Computed values

compound & space group & system & functional & remark & result & experimental value \\
\hline
γ-copper monoiodide & - & - & OFR2 & without LO-TO splitting & maximum zone-center phonon frequency (no LO-TO splitting) 142 cm-1 & highest zone-centre phonon = 126 cm⁻¹ (300 K, inelastic neutron scattering) \\
rock-salt barium monoselenide & Fm3̄m, #225 & - & DFT (LDA) & - & ν_TO(Γ) 111 cm-1 & zone-centre TO phonon = 100 cm⁻¹ \\
AlPd₂ & Pnma, #62 & - & HSE06+D3 & - & ΔH_f -1.0 eV atom⁻¹ & - \\
wolframite InTaO4 & P2/c & - & MS2 & - & elastic constant C33 302 GPa; elastic constant C44 76.1 GPa; elastic constant C66 72.8 GPa & - \\
AlC₃Ta₄ & P6₃/mmc, #194 & - & HSE06+D3 & - & unit-cell parameter a 3.088 angstrom; c 23.817 angstrom & a = 3.09, c = 23.7 Å (β) \\
wakefieldite (yttrium vanadate) & - & - & HSE06+D3 & the highest of several in any direction & LO phonon frequency at Γ 1007 cm-1 & - \\
Hf₅Sn₃ & P6₃/mcm, #193 & - & DFT (r2SCAN) & - & cell volume per atom 22 A^3/atom & volume = 22.19 Å³/atom (diffraction) \\
barium orthovanadate (Ba₃V₂O₈) & R3̄m, #166 & - & PBE0 & - & unit-cell parameter a 5.801 angstrom; c 21.255 angstrom & a = 5.785, c = 21.317 Å (powder X-ray diffraction) \\
Bi₂Cl₈Hg₃S₂ & C2/m, #12 & - & vdW-DF-cx & - & cell volume per atom 26 A^3/atom & volume = 26.40 Å³/atom (293 K, diffraction) \\
MoSi2-type CuHf₂ & I4/mmm, #139 & - & LAK & - & cell volume per atom 19 A^3/atom & volume = 18.64 Å³/atom (diffraction) \\
Li2TiGeO5 & P4/nmm & - & RPBE & - & cell volume per atom 12 A^3/atom & - \\
FeGeH₆O₆ & P1, #1 & - & r2SCAN+D3 & D3 may have made this false; in the model cell's axes, which needn't be the real crystal's & elastic constant C11 172 GPa; elastic constant C12 41.4 GPa; elastic constant C13 45.3 GPa; elastic constant C33 188 GPa; elastic constant C44 39.8 GPa; elastic constant C66 42.9 GPa & - \\
HfAu2 & I4/mmm & - & SCAN & - & ΔH_f -0.8 eV atom⁻¹ & - \\
Ce3Pd3Bi4 & I-43d & - & rVV10 & - & longitudinal sound velocity 3.39 km s⁻¹; shear-wave speed 1.75 km s⁻¹; θ_D 196 K & - \\
Bi₂I₄O₁₃ & P2₁2₁2₁, #19 & - & HSE06+D3 & - & cell volume per atom 15 A^3/atom & volume = 15.62 Å³/atom (163 K, diffraction) \\
Ag₂I₄MoO₁₄ & C2/c, #15 & geometry: r2SCAN & r2SCAN0 & - & calculated smallest direct gap 4.29 eV & - \\
Pb2V2O5(SeO3)2 & P-1 & - & PBE+U & - & calculated band gap 2.5 eV & Pb2V2O5(SeO3)2 (triclinic): band gap = 2.39 eV \\
monoclinic chromous sulfide & - & - & optB88-vdW & - & cell volume per atom 15 A^3/atom & CrS (P63/mmc): volume = 14.81 Å³/atom (diffraction) \\
chromous orthosilicate (Cr₂SiO₄) & Fddd, #70 & - & r2SCAN+U & in its own antiferromagnetic order & net spin moment 0.0 Bohr magnetons per atom & - \\
D024 ZrPd3 & P63/mmc & - & BLYP & - & cell volume per atom 17 A^3/atom & volume = 15.74 Å³/atom (diffraction) \\
Cs4Ge(P2Se6)2 & Pca21 & - & LAK & - & ΔH_f -0.7 eV atom⁻¹ & - \\
PbRh & P6/mmm, #191 & - & DFT-PBE & - & unit-cell parameter a 5.752 angstrom; c 4.519 angstrom & a = 5.678, c = 4.428 Å (diffraction) \\
elemental sodium (Na) & Im3̄m, #229 & - & revPBE & - & elastic constant C33 7.9 GPa; elastic constant C44 5.7 GPa; elastic constant C66 5.7 GPa & C44 = 4.31 GPa (single crystal, 300 K) \\
alpha-diantimony tritelluride & - & - & r2SCAN+D4 & - & longitudinal sound velocity 2.91 km s⁻¹; shear-wave speed 1.73 km s⁻¹; θ_D 171 K & longitudinal speed of sound = 2.95 km/s (polycrystal, 300 K, resonant ultrasound), transverse speed of sound = 1.75 km/s (polycrystal, 300 K, resonant ultrasound), Debye temperature = 162 K \\